Simulation summary

With HSEsol, we obtain for ordered AlP0.5As0.25Sb0.25 (11-20) (space group R3m) (4.0 Å thick layer) a computed energy gap of 2.57 eV.

Calculations on a neutral Ta interstitial in YLuTa2O8 (space group C2) (24-atom cell, from the pure elements) with DFT (PBEsol) yield an energy of formation of 4.55 eV.

Calculations on PbMgO2 (space group P4/nmm) with SevenNet-l3i5+D3(BJ) (machine-learned potential) yield a formation energy from the elements of -1.64 eV/atom.

Calculations on the Ta_Mo defect in TiMoAg2Al4 (space group P4/mmm) (1-in-4 replacement) with DFT (PBE) yield a DOS near EF (about ±0.4 eV) of 0.631 states/eV per atom, a spin polarisation of the electronic states near the Fermi level of 20.80 %, a net spin magnetic moment per cell of 7.524 μB and a highest spin magnetic moment among all atomic sites of 1.095 μB.

Calculations on an ultrathin sheet of rhombohedral GeSe (space group R3m) (number of layers: 3) with DFT (PBE) (remark: doubtful) yield a work function φ of 5.03 eV. In the lab, GeSe (Pnma) shows a work function of 5.27 eV (photoemission).

Calculations on the Ti_Al defect in Sc2AlN3 (space group Immm) (-1.5% equibiaxial strain in (001) ∥ cubic {110}, replacing 1 in every 5) with AM05 yield a computed ε(lowest unoccupied) − ε(highest occupied) of 0.000 eV.

Calculations on gamma-SnF2 (space group P41212) with PET-MAD-S 1.6 (machine-learned potential) yield a volume of 18.0 A^3/atom. Experimentally, SnF2 (P212121) has a volume of 18.11 Å³/atom (diffraction).

With SevenNet-l3i5 (machine-learned potential), we obtain for TiO2-B a formation energy from the elements of -3.06 eV/atom. Experiment gives TiO2 (phase not stated) a formation enthalpy of -944 kJ/mol (298 K).

Calculations on KCl (110) (15.8 Å thick layer) with r2SCAN meta-GGA yield an EA of 0.91 eV. As measured, KCl (Fm-3m) has an electron affinity of 0.4 eV.

With DFT (PBE), we obtain for the Nb_V defect in V2HfMoO8 (space group Cmmm) (1-in-4 replacement) a lattice parameter a of 6.695 Å, a lattice parameter b of 6.692 Å, a unit-cell edge length c of 6.105 Å, an average distance from the impurity site to the 6 nearest atoms of 2.001 Å and a lattice volume change on a per-atom basis of 2.682 %.

With r2SCAN meta-GGA, we obtain for ordered CsCd0.5Hg0.5F3 (space group Fm-3m) (remark: doubtful) an orientationally averaged effective hole mass (harmonic average) of 0.967 m0.

With DFT (PBEsol), we obtain for a (10-10)-cut slab of CaGa2 (approximately 8 Å thick, with Sn on the outermost Ga sites) (remark: doubtful) a DOS near EF (about ±0.2 eV) of 0.512 states/eV per atom.

Calculations on WMoTe4 (space group Cm) with r2SCAN+D3(BJ) yield a volume of 25.7 A^3/atom.

Calculations on the C_i (q = 0) defect in MoCrAl (space group I4mm) (27-atom host supercell, chemical potentials taken from the elemental phases) with DFT (PBE) (remark: doubtful) yield an energy of formation of 0.12 eV.

Calculations on Ga substituting for Zn (site 3 of 3) in MgZnO2 (space group P3m1) (16.7% Ga) with HSEsol yield a computed widest band gap in the vicinity of the Fermi level of 0.369 eV and a computed ε(lowest unoccupied) − ε(highest occupied) of 0.000 eV. Experimentally, Mg0.5Zn0.5O (alloy) has a band gap of 4.5 eV (film).

Calculations on Ni3Cu2Al5 (110) (space group P4/mmm) (4.1 Å thick layer) with DFT (PBE) yield a ⟨dNN⟩ of 2.480 Å, a film thickness t from the outermost nuclear positions of 2.149 Å and a smallest interatomic separation of 2.449 Å.

With HSEsol, we obtain for rock-salt RbF (space group Fm-3m) a computed energy gap of 7.59 eV. Experiment gives it a band gap of 10.3 eV.

Calculations on N substituting for C (next to 2 Mo, 3 Ta and 1 W) in Ta2WMoC4 (space group C2) (1 in 12) with r2SCAN meta-GGA yield a lattice parameter a of 5.702 Å, a lattice parameter b of 10.29 Å, a unit-cell edge length c of 2.965 Å, an average distance from the impurity site to the 6 nearest atoms of 2.234 Å and a lattice volume change on a per-atom basis of -0.524 %.

Calculations on the H_i (q = 0) defect in zinc-blende MgTe (calculated in a cell of 32 atoms) with DFT (PBE) yield a maximum atomic displacement in the host lattice of 0.689 Å.

With PBE+D3, we obtain for a neutral Al vacancy (site 1 of 3) in InAl3O6 (space group R3) (40-atom cell) a net spin magnetic moment per cell of 3 μB and a highest spin magnetic moment among all atomic sites of 0.355 μB.

Calculations on the H_i (q = 0) defect in scrutinyite (PbO2) (calculated in a cell of 24 atoms) with r2SCAN meta-GGA yield a computed ε(lowest unoccupied) − ε(highest occupied) of 0.000 eV.

With DFT (PBE), we obtain for a neutral Se-on-Si antisite in a sheet of HgSiCSe (under +1.5% of biaxial strain in its plane, 36-atom cell, from the pure elements) an energy of formation of -1.09 eV.

Calculations on the V_Cu (q = 0) defect in 2H-CuGaO2 (space group P6_3/mmc) (-1% biaxial (0001) strain, 32-atom supercell, elemental reference states) with PET-OMat-S (machine-learned potential) yield an energy of formation of 0.79 eV.

With DFT (PBE), we obtain for rock-salt ScN (001) (20.3 Å thick layer) a γ_surf of 1.18 J/m2.

With DFT (PBE), we obtain for PtCuSn2 (010) (space group Pnnm) (7.1 Å thick layer) a ⟨dNN⟩ of 2.650 Å, a film thickness t from the outermost nuclear positions of 5.492 Å and a smallest interatomic separation of 2.627 Å.

Calculations on gamma-LiAlO2 (001) (7.8 Å thick layer) with LAK (remark: doubtful: it includes the strain energy of another functional's geometry) yield a γ_surf of 1.88 J/m2.

Calculations on ordered NiSi0.5Ge0.5 (010) (space group Pmc2_1) (11.5 Å thick layer) with DFT (PBE) yield a DOS near EF (about ±0.2 eV) of 0.514 states/eV per atom.

With optB86b-vdW+U, we obtain for K2MgNiF6 (space group P4/mmm) (remark: doubtful: it includes the strain energy of another functional's geometry) an E_mix (ref. KNiF3 and KMgF3, both Pm-3m) of -2.787 meV/atom.

With vdW-DF, we obtain for an ultrathin sheet of Sn5ZnO6 (space group Pmm2) (1L) (remark: doubtful) an EA of 2.16 eV.

With DFT (PBEsol), we obtain for the V_Al (q = 0) defect (site 4 of 4) in ordered In0.25Ga0.25Al0.5N (space group Cm) (calculated in a cell of 32 atoms) (remark: doubtful: the moment doesn't fit the electron count, so bands are partly filled on this k-mesh) a net spin magnetic moment per cell of 2.472 μB and a highest spin magnetic moment among all atomic sites of 0.476 μB.

Calculations on the (100) surface of ZrGe2SiO8 (space group Cmmm) (9.3 Å film) with DFT (PBE) yield a computed lowest direct band-gap energy E_dir of 1.098 eV.

Calculations on Mo substituting for Nb (site 2 of 2) in LaYNb2O8 (space group C2) (1 in 4) with DFT (PBEsol) yield a computed widest band gap in the vicinity of the Fermi level of 2.594 eV and a computed ε(lowest unoccupied) − ε(highest occupied) of 0.064 eV.